Calculated properties

| formula | symmetry | system | lab value | functional | result |
|---|---|---|---|---|---|
| Er<sub>2</sub>Pt | No. 62 | - | volume = 23.92 Å³/atom (diffraction) | DFT-r2SCAN | V/N 23.9 A^3/atom |
| WTeSe (0001) | No. 164 | - | - | HSE06, with the vacuum from r2SCAN+rVV10 | HSE06-calculated ionization energy (IE) 5.20 eV; HSE06 electron affinity 4.06 eV |
| clinobarylite (BaBe<sub>2</sub>Si<sub>2</sub>O<sub>7</sub>) | - | (010) facet | - | DFT-r2SCAN | ionisation energy 6.39 eV |
| Os overlayer on Re/Ru(0001) held at 100 Pa and 200 °C | - | - | - | VASP (RPBE) | lowest second-layer exchange energy 0.37 eV; E<sub>act</sub> for OH + H 0.91 eV; log₁₀(t<sub>clean</sub>/s) 6.94 |
| NiRuP | P-62m | - | - | DFT-r2SCAN | maximum on-site magnetic moment 0.50 Bohr magnetons; μ_0M_s 0.26 T; absolute DOS spin polarization at E<sub>F</sub> 52 %; magnetic energy difference ΔE = E<sub>other</sub> − E<sub>FM</sub> (lowest-energy other order) 13 meV per magnetic atom |
| BFN | No. 225 | pair: Fe Nb | - | a learned potential, in random cells that it relaxed and DFT didn't | MLIP ordering energy (MLIP-relaxed cells, no DFT relaxation) 11 meV per atom |
| AcRh<sub>2</sub>Si<sub>2</sub> (105) | No. 139 | - | - | DFT-r2SCAN | surface energy per unit area 1.31 J/m² |
| Li<sub>3</sub>Mg<sub>2</sub>SbTe<sub>2</sub> | No. 119 | - | - | evGW0 from r2SCAN | minimum direct band gap (evGW0) 3.51 eV |